First-principles data

crystal  space group  system  functional  result  experiment
InNi₄La  Cmmm  -  PET-OMat-S (machine-learned potential)  frequency of the lowest Γ-point optical mode (negative values denote imaginary frequencies) 85.76 cm-1  -
C6H17AsN2O5  P-1  -  HSE06+D3  a 6.855 Å; b-axis length 8.970 Å; c 9.136 Å; density ρ 1.784 g/cm³; mean nearest-neighbor separation 1.128 Å  -
TaLaN₂O  Fmmm  biaxially strained by +1.5% in the (100) plane  r2SCAN meta-GGA  calculated energy gap 1.06 eV  unstrained TaLaN2O (monoclinic perovskite, C2/m): band gap = 1.95 eV (powder, UV-vis diffuse reflectance)
MoIr3Co2  P-6m2  on the lattice of MoCu3Co2  HLE17  total magnetic moment per atom 0.72 μB/atom  -